Q: What does PBE+D3(BJ) give for InSbCl₃I₃ [P3] (on the lattice of BiSbCl3I3)?
A: The frequency of the lowest Γ-point optical mode (negative values denote imaginary frequencies) is 44.44 cm^-1, the mean electronic dielectric constant ε_∞ is 4.819 and the zero-frequency electronic refractive index (directional average) is 2.195.

Task: estimate the PBE result for LaCaAlTiO₆ [F4̄3m].
Answer: electron effective mass m* 1.04 mₑ

Q: What does PBE0 give for 3C-SiC [F-43m]?
A: The computed E_g (direct) is 6.680 eV.
Experiment gives it a smallest direct gap of 6.0 eV (cubic, 300 K).

Task: estimate the PBE result for TaNbAsP [Imm2] (-1% uniaxial strain along [100]).
Answer: first-shell Ta bond distance (max.) 2.631 angstrom and average lateral strain 0.319 %

Task: estimate the PBE result for RuCu₂Co₂ [I4/mmm] (on the lattice of RuRh2Co2).
Answer: magnetization M 0.70 μB/atom

Task: estimate the MACE-MPA-0 (machine-learned potential) result for ScAl₃O₆ [R3].
Answer: frequency of the lowest Γ-point optical mode (negative values denote imaginary frequencies) 225.5 cm^-1

Task: estimate the PBE result for zincblende BP.
Answer: mean atomic volume 11.7 Å³ per atom
In experiments on it, the volume is 11.77 Å³/atom (diffraction).

Q: What does GW (G₀W₀@PBE) give for Li₂O [Fm3̄m]?
A: The computed E_g (direct) is 7.644 eV.

Q: What does SCAN give for LaScO3 [P3m1]?
A: The electron effective mass m* is 1.03 mₑ.

Task: estimate the PBEsol result for W₂RhCo₅ [Amm2] (+1% biaxial strain in the (100) plane).
Answer: density of states N(E) averaged over approximately E_F ± 0.2 eV 0.699 states/eV per atom, spin polarization near the Fermi level -14.00 %, largest local spin magnetic moment μ_spin 0.445 Bohr magnetons and average in-plane stress (tensile positive) 5.750 GPa

Task: estimate the SevenNet-l3i5 (machine-learned potential) result for rock-salt TiN [Fm-3m] (-2% uniaxial strain along [001]).
Answer: mean atomic volume 9.5 Å³ per atom
Measurements on unstrained TiN (Fm-3m) find a volume of 9.51 Å³/atom (diffraction).

Task: estimate the PBE result for SiGe [R3̄m] (+2% uniaxial strain along [11-20]).
Answer: frequency of the lowest Γ-point optical mode (negative values denote imaginary frequencies) 82.91 cm^-1

Task: estimate the PBEsol result for ZrSiC₂ [P3m1].
Answer: mean atomic volume 13.2 Å³ per atom

Task: estimate the r2SCAN result for Ru₅NiGe₃Si₃ [Imm2] (+2.4% uniaxial strain along [010], other dimensions held).
Answer: mean nearest-neighbor separation 2.548 angstrom, shortest Si–X distance (X in the first shell) 2.547 angstrom and first-shell Si bond distance (max.) 3.025 angstrom

Q: What does r2SCAN+D3(BJ) give for CuAlTi₂O₆ [R3]?
A: The computed E_g (direct) is 1.127 eV.

Q: What does PBE give for Ag2PbSnTe4 [I-4]?
A: The mean atomic volume is 38.5 Å³ per atom.